DFT results

## InKS in #11, ε_biax = +1% in the (001) plane
HISS+SOC results
theoretical lowest direct bandgap: 2.031 eV

## silver aluminum sulfide in #33, P = 2 GPa
r2SCAN results
theoretical lowest direct bandgap: 2.756 eV
expt.: AgAlS2 (chalcopyrite, I-42d) at ambient pressure: band gap 3.13 eV

## Tl2MgO2 in #166
HSEsol results
theoretical lowest direct bandgap: 1.589 eV

## AlInB2N4 in #6, at the lattice parameters of GaAlB2N4
evGW@r2SCAN results
theoretical lowest direct bandgap: 4.542 eV

## Sn2GeSi5 in #111
HSE06 results
theoretical lowest direct bandgap: 0.907 eV

## Ce2N2Se in #164, ε_biax = -2% in the (0001) plane
PBEsol results
theoretical lowest direct bandgap: 0.998 eV

## In4AsPSb2 in #8, under +1.2% shear between [010] and [100]
HSE06 results
theoretical lowest direct bandgap: 0.311 eV
strain energy: 0.305 meV atom⁻¹
shearing stress: 0.266 GPa

## sulfur mononitride in #14
HSE06+D3 results
remark: doubtful: a label or description may not fit the structure that was computed
theoretical lowest direct bandgap: 3.976 eV

## rocksalt magnesium oxide, [111] axis strained uniaxially by +1.5%
HSE06 results
theoretical lowest direct bandgap: 6.463 eV
expt.: unstrained MgO (Fm-3m): band gap 7.8 eV (direct)

## BeSr2N2 in #139
PBE0-1/3 results
theoretical lowest direct bandgap: 3.098 eV

## antiperovskite Mg3NAs in Pm-3m
DD-r2SCANH results
theoretical lowest direct bandgap: 2.526 eV

## MgGeS2 in #166
revPBE0 results
theoretical lowest direct bandgap: 2.556 eV

## SnMgBr6 in #148, ε_biax = +1.5% in the (0001) plane
evGW@r2SCAN results
theoretical lowest direct bandgap: 3.489 eV

## zincblende SiGe, uniaxially strained by +2.25% along [110], zero transverse strain
HSE06 results
theoretical lowest direct bandgap: 2.127 eV
strain energy: 5.780 meV atom⁻¹
stress along the uniaxial loading direction (positive for tension): 3.774 GPa

## zirconium disulfide in #166
r2SCAN+rVV10 results
theoretical lowest direct bandgap: 1.895 eV

## LaIBr2 in Cmc21, +1% uniaxial strain along [100]
HISS results
theoretical lowest direct bandgap: 4.094 eV

## Rb2HfBr4I2 in C2/m
HSE06 results
theoretical lowest direct bandgap: 3.989 eV

## AlGa2ScN4 in #65, ε_biax = +2% in the (010) plane
evGW0@r2SCAN results
theoretical lowest direct bandgap: 1.478 eV

## PdK2F3Cl in #38
HISS results
theoretical lowest direct bandgap: 4.526 eV

## Y2Ga2AlSb5 in R3m
r2SCAN+D3(BJ) results
theoretical lowest direct bandgap: 0.689 eV

## PbZn3Se2Te2 in Cm, on the lattice of CdZn3Se2Te2
DD-r2SCANH results
theoretical lowest direct bandgap: 1.914 eV

## wurtzite BeO in P63mc, +2% biaxial strain in the (10-10) plane, other dimensions held
PBEsol results
theoretical lowest direct bandgap: 7.013 eV
expt.: unstrained BeO (wurtzite, P63mc): band gap 10.6 eV

## ZnCdSeTe in #25
LDA results
theoretical lowest direct bandgap: 0.482 eV

## MgNaAs in #216, at the lattice parameters of NaMgSb
HSE06 results
theoretical lowest direct bandgap: 0.777 eV